Measurements on MoI2 (Cmce) find a volume of 34.64 Å³/atom (diffraction).
Q: What does AM05 give for molybdenum(II) iodide (Cmce, No. 64) (remark: it relaxed far from the starting structure)?
A: The volume is 40.4 Å³/atom.